We ran r2SCAN+D3(BJ)-ATM on Zn4SnSiO8 (F-43m) and found that its hole mass (harmonic mean over directions) is 2.376 m_e and its highest zone-centre vibration of the computed cell is 783.5 cm⁻¹.
We ran GGA-PBEsol on Nb substituting for Ti in TiO2 (Pnma) (1 in 8) and found that its lattice constant a is 6.022 Å, its lattice constant b is 3.809 Å, its lattice constant c is 8.874 Å, its mean distance from the doped site to its 5 nearest neighbours is 1.923 Å and its change in volume per atom is 2.775 %.
When the (11-20) face of trigonal SnSi3C4 (P3m1) (6.4 Å film) is calculated with GGA-PBEsol, the surface energy is 2.19 J/m2.
When defect chalcopyrite mercury selenogallate is calculated with GGA-PBEsol, the lattice constant a is 5.737 Å and the lattice constant c is 10.85 Å. As measured, HgGa2Se4 (I-4) has a = 5.7 Å.
When the (100) face of monoclinic gallium sesquioxide (11.9 Å film) is calculated with HSE06@PBE, the electron affinity is 4.44 eV. Measurements on it find an electron affinity of 4 eV (single crystal, (100) face, photoemission spectroscopy).
We ran r²SCAN on the (010) face of monoclinic Ta2As3P (Cm) (8.3 Å film) and found that its work function is 4.65 eV.
We ran GGA-PBEsol on a neutral interstitial lithium atom in monoclinic hafnium vanadium oxide (HfVO4) (P21) (24-atom cell) and found that its net spin moment of the cell is 5 μB and its largest spin moment on one atom is 0.995 μB.
When the (100) surface of Fe2SeTe (Pmmn) (7.8 Å film) is calculated with GGA-PBEsol, the surface energy is 0.62 J/m2.
When S substituting for Se in NaInSe2 (R-3m) (1 in 14) is calculated with GGA-PBEsol, the lattice constant a is 3.955 Å, the lattice constant c is 20.81 Å, the mean distance from the doped site to its 6 nearest neighbours is 2.810 Å and the change in volume per atom is -0.917 %.
We ran GGA-PBE on the (110) face of potarite (HgPd) (P4/mmm) (10.6 Å film) and found that its density of states within about 0.2 eV of the Fermi level is 0.343 states/eV per atom.
We ran GGA-PBEsol on the (001) face of monoclinic Cr3Se4 (11.4 Å film) (remark: doubtful: it includes the strain energy of another functional's geometry) and found that its surface energy is 1.23 J/m2.
We ran GGA-PBEsol on the (110) surface of VN (F-43m) (13.8 Å film) (remark: doubtful: it includes the strain energy of another functional's geometry) and found that its surface energy is 1.68 J/m2.
We ran GGA-PBE on TaNbGeSe (P1) and found that its mean distance from Ta to its 6 nearest neighbours is 2.640 Å.
We ran SevenNet-0+D3(BJ) (machine-learned potential) on trigonal gallium indium nitride (GaInN2) (P3m1) and found that its bulk modulus is 153 GPa.
We ran LDA on cubic Pb3SnSeS3 (Pm-3m) (remark: doubtful) and found that its longitudinal speed of sound in a polycrystal is 3.823 km/s, its transverse speed of sound in a polycrystal is 2.156 km/s and its elastic Debye temperature is 244.8 K.
When the (11-20) face of rhombohedral titanium tantalum carbide (TiTaC2) (R-3m) (4.6 Å film) is calculated with GGA-PBE, the work function is 4.04 eV.
We ran GGA-PBE on the (010) face of FeB-type lanthanum monosilicide (Pnma) (10.0 Å film) and found that its surface energy is 0.86 J/m2.
We ran GGA-PBE on the (010) face of monoclinic platinum germanide (Pt3Ge) (C2/m) (3.9 Å film) and found that its work function is 4.97 eV.
We ran SevenNet-l3i5 (machine-learned potential) on the (100) face of tetragonal potassium lanthanum hafnium oxide (KLaHf2O6) (I-42m) (5.7 Å film) and found that its surface energy is 0.86 J/m2.
We ran LDA on PbSi5Ge3C3 (Cm) and found that its density of states within about 0.4 eV of the Fermi level is 0.174 states/eV per atom.
When the (100) face of tetragonal PbS2 (lead disulfide) (I4/mcm) (6.1 Å film) is calculated with GGA-PBEsol, the ionization energy is 4.79 eV.
When the (11-20) face of rhombohedral In2PAs (R3m) (8.5 Å film) is calculated with r²SCAN, the calculated smallest direct gap is 1.416 eV.
We ran LDA on a neutral titanium-site vacancy in rock-salt titanium(III) nitride (Fm-3m) (32-atom cell) and found that its density of states within about 0.4 eV of the Fermi level is 0.418 states/eV per atom.
We ran PBE+D3(BJ) on monoclinic MoW2S4Se2 (Cm) and found that its volume is 18.1 Å³/atom.
We ran rVV10 on a two-dimensional structure of monoclinic Ge2SSe (P21/m) (1 layer) and found that its cleavage energy is 0.51 J/m2.
We ran PW91 on the (010) face of monoclinic Al6As2PSb3 (Cm) (18.7 Å film) (remark: doubtful: it includes the strain energy of another functional's geometry) and found that its surface energy is 0.55 J/m2.
When AgAl3 (P2/c) is calculated with GGA-PBE, the calculated band gap is 0.00 eV.
We ran GGA-PBEsol on a germanium substitutional on phosphorus (site 2 of 3) in tetragonal gallium aluminum phosphide (Ga4AlP5) (I-4m2) (10% Ge) and found that its lattice constant a is 3.834 Å, its lattice constant c is 27.83 Å, its mean distance from the doped site to its 4 nearest neighbours is 2.440 Å and its change in volume per atom is 1.395 %.
When GaAlN2 (Cm) is calculated with r2SCAN+D3(BJ), the calculated widest gap near the Fermi level is 3.442 eV and the calculated gap between filled and empty levels is 3.442 eV.
We ran r²SCAN on monoclinic NaH3SeO5 (Cc) and found that its calculated band gap is 4.58 eV.
When LiZrNbCu (Pmm2) is calculated with MACE-MPA-0 (machine-learned potential), the lowest optical phonon at the zone centre (negative if imaginary) is 37.55 cm⁻¹.
When the (001) face of rutile vanadium(IV) oxide (7.0 Å film) is calculated with GGA-PBE, the net moment is 0.20 μB/atom.